formula; symmetry; theory; remark; highest optical phonon frequency at Γ [cm^-1]; observed
Ca2CuF6; Cmce; r2SCAN; without LO-TO splitting; 523; -
β-AgVO3; Cm, #8; r2SCAN; without LO-TO splitting; 904; highest zone-centre phonon = 947 cm⁻¹ (powder, 295 K, Raman spectroscopy)
Yb4OCl6; P6_3mc, #186; r2SCAN; without LO-TO splitting; 412; -
NaCl3; Pnma, #62; r2SCAN; "has imaginary modes; without LO-TO splitting"; 369; -
TaNi3; Pmmn; r2SCAN; without LO-TO splitting; 268; -
NiP2O7; P21; r2SCAN+U; without LO-TO splitting; 1169; -
Y2Ru2O7 pyrochlore; -; PBEsol+U; without LO-TO splitting; 714; -
BSeF; P3m1, #156; r2SCAN+rVV10; without LO-TO splitting; 1229; -
InNbO4; Pnc2, #30; r2SCAN; without LO-TO splitting; 837; InNbO4 (P2/c): highest zone-centre phonon = 817 cm⁻¹ (powder, Raman spectroscopy)
SrVO3; I4/mcm, #140; r2SCAN+U; without LO-TO splitting; 746; -
C8H8K2O8Zn; C2/c, #15; r2SCAN+rVV10; without LO-TO splitting; 3089; -
LaWN3; R3c, #161; r2SCAN; without LO-TO splitting; 983; -